| Crystal | Space group | System | Theory | Remark | Result | observed |
|---|---|---|---|---|---|---|
| α-Gd$_{2}$NCl$_{3}$ | - | - | DFT-PBEsol | - | lattice constant a 12.96 Å; lattice constant b 6.642 Å; lattice constant c 6.065 Å | a = 13.017 Å (Guinier X-ray powder diffraction, on the paper's own axes) |
| NaFeGe2O6 | C2/c | - | DFT-PBEsol | not the ground state | net moment 0.5 μB per atom | - |
| MoAl$_{4}$ | Cm, #8 | - | DFT-PBEsol | - | density of states within about 0.4 eV of the Fermi level 0.369 states/eV per atom | - |
| MnN | I4/mmm, #139 | O-for-N substitution, 1 in 16 | HISS | - | largest spin moment on one atom 3.752 μB | - |